C₁₂H₂₀Ge₂O₂ in P2₁/c; hybrid DFT (HSE06); computed E_gap 2.64 eV
F₁₀Hf₂Sr in C2/c; hybrid DFT (HSE06); computed E_gap 9.04 eV
As₄Cu₂SiSn in I4̄; hybrid DFT (HSE06); computed E_gap 0.00 eV
Br₇Tl₃V in C2; hybrid DFT (HSE06); computed E_gap 0.12 eV
P₂Sr in P2₁/m; hybrid DFT (HSE06); computed E_gap 0.00 eV; vs experimental value: P2Sr (P21/c): band gap 1.3 eV (UV-vis spectroscopy)
AgCdCl₆Rh in P3̄1c; hybrid DFT (HSE06); computed E_gap 2.93 eV
YHfPt2 in P21/m; DFT (r2SCAN); computed E_gap 0.00 eV
C₆H₂Cl₃OTl in C2/c; r2SCAN+rVV10; computed E_gap 2.74 eV
CrNiRb₂Se₄ in Fddd; hybrid DFT (HSE06); computed E_gap 1.45 eV
Cs₄Np₃S₈Sc in R3̄m; hybrid DFT (HSE06); computed E_gap 1.10 eV
C13H10BrClN2PdS in P-1; hybrid DFT (HSE06); computed E_gap 2.31 eV
GeRa₂ in Pnma; DFT (r2SCAN); computed E_gap 0.00 eV
LiPRb₂S₄ in Fddd; r2SCAN+rVV10; computed E_gap 3.06 eV
C4H8Br2CdN8 in P21/c; hybrid DFT (HSE06); computed E_gap 4.74 eV
S₃Zr₂ in C2/m; hybrid DFT (HSE06); computed E_gap 0.00 eV
CoFNa₂Te₂ in P3̄m1; hybrid DFT (HSE06); computed E_gap 0.25 eV
Nb4H3S8 in P-6m2; hybrid DFT (HSE06); computed E_gap 0.65 eV
Mg₄Pt₂Zn in R3̄m; DFT (r2SCAN); computed E_gap 0.00 eV
Ca₄F₁₀Mn in R3̄m; hybrid DFT (HSE06); computed E_gap 6.45 eV
Au₅La₄Pd₃ in Pm; DFT (r2SCAN); computed E_gap 0.00 eV
As₄Co₆Zn in P6̄m2; DFT (r2SCAN); computed E_gap 0.00 eV
Al₅Mg₂Ti in I4/mmm; DFT (r2SCAN); computed E_gap 0.00 eV
CoIrO₆Sr₂ in P1̄; hybrid DFT (HSE06); computed E_gap 1.29 eV
CrMn₂V in P4/mmm; DFT (r2SCAN); computed E_gap 0.00 eV